{"formula": "LaNiZnGe2", "sg": "I-4m2", "xc": "r²SCAN+rVV10", "net magnetization [μB per atom]": 0.00}
{"formula": "β-gallium selenide", "xc": "r2SCAN", "r2SCAN starting-point direct band gap [eV]": 1.82, "measured": "smallest direct gap = 1.97 eV (powder, diffuse reflectance)"}
{"formula": "Rb2YF5", "sg": "Cmcm", "xc": "r2SCAN", "atomic volume [Å³ per atom]": 18.8}
{"formula": "Sr2CdAs2", "sg": "Cmc21", "xc": "r2SCAN", "ρ [g/cm3]": 5.01, "decomposition energy (negative if stable) [meV atom⁻¹]": -77, "energy of cohesion [eV per atom]": 3.23}
{"formula": "CaMgGa", "sg": "P-62m", "xc": "r2SCAN", "formation energy from the elements [eV per atom]": -0.40}
{"formula": "Ta3O7F", "sg": "P2/c", "xc": "r²SCAN+rVV10", "remark": "without LO-TO splitting", "highest Γ-point phonon frequency [cm-1]": 904}
{"formula": "Na2TiWO6", "sg": "R3", "xc": "PBE", "net magnetization [μB per atom]": 0.00}
{"formula": "LuGaS2", "sg": "R3m", "xc": "r2SCAN", "atomic volume [Å³ per atom]": 23.4}
{"formula": "KInBr2", "sg": "P4/mmm", "xc": "HSE06", "calculated band gap [eV]": 1.95}
{"formula": "SrPdBi", "sg": "P63/mmc", "xc": "r2SCAN", "atomic volume [Å³ per atom]": 28.9}
{"formula": "InGa2Se3", "sg": "Cm", "case": "start: r²SCAN", "xc": "G0W0 from r²SCAN", "lowest direct QP gap from one-shot GW starting from r2SCAN [eV]": 1.82, "offset of the smallest direct gap above the band gap in G0W0 starting from r2SCAN [eV]": 0.00}
{"formula": "Mg3Pd4Sb4", "sg": "P-43m", "xc": "PBEsol", "calculated band gap [eV]": 0.00}
{"formula": "Li5Sr2Cu3N4", "sg": "Pmmm", "xc": "r2SCAN", "formation energy from the elements [eV per atom]": -0.44}
{"formula": "brannerite-type magnesium metavanadate", "xc": "r²SCAN+rVV10", "ρ [g/cm3]": 3.76, "decomposition energy (negative if stable) [meV atom⁻¹]": -11, "energy of cohesion [eV per atom]": 5.90}
{"formula": "vanadium aluminum carbide MAX phase", "sg": "P63/mmc", "xc": "r2SCAN", "ρ [g/cm3]": 4.95, "decomposition energy (negative if stable) [meV atom⁻¹]": -43, "energy of cohesion [eV per atom]": 5.73, "density of states at the Fermi level [per eV per atom]": 0.59, "measured": "density = 4.81 g/cm³ (polycrystal)"}
{"formula": "ZnBe4SeS4", "sg": "Imm2", "xc": "HSE06", "net magnetization [μB per atom]": 0.00}
{"formula": "ordered Sn0.5Ge0.5S", "sg": "Pmn21", "xc": "r²SCAN+rVV10", "highest hole effective mass in any crystal direction [m_e]": 2.53, "VB1–VB2 splitting at the VBM [eV]": 0.45, "minimum energy separation to the next conduction band for states near the CBM [eV]": 0.50, "minimum splitting between the top two valence bands near the VBM [eV]": 0.11, "conduction-band effective mass in the lightest intralayer direction [m_e]": 0.30, "ratio of maximum to minimum in-plane electron effective mass": 1.4}
{"formula": "Lu2O2Te", "sg": "I4/mmm", "xc": "HSE06", "calculated min. direct gap [eV]": 2.88}
{"formula": "Na3Ga5S6", "sg": "C2/m", "xc": "DD-RSH-CAM with spin-orbit coupling", "calculated difference between the lowest direct and fundamental band gaps (E_dir − Eg) in DD-RSH-CAM [eV]": 0.05}
{"formula": "full-Heusler LuNi2Sn", "xc": "r2SCAN", "phonon-limited resistivity at 300 K along the most conductive direction (r2SCAN) [μΩ cm]": 46.18}
{"formula": "K2TlAsS3", "sg": "Cm", "xc": "at 0 K, r²SCAN+rVV10", "largest component of the clamped Pockels tensor [pm/V]": 11.79, "n³r^S in the optimum orientation [pm/V]": 141.9, "maximum ratio of clamped n³r to the dielectric constant in the field direction [pm/V]": 12.63}
{"formula": "BaAl2Ge2O8", "sg": "P-31c", "xc": "HSE06", "calculated min. direct gap [eV]": 5.66}
{"formula": "α-zirconium nitride bromide", "xc": "r2SCAN", "high-frequency dielectric constant ε∞": 5.18}
{"formula": "NaLiS", "sg": "P4/nmm", "xc": "vdW-DF3-opt2", "ρ [g/cm3]": 1.99, "decomposition energy (negative if stable) [meV atom⁻¹]": -12}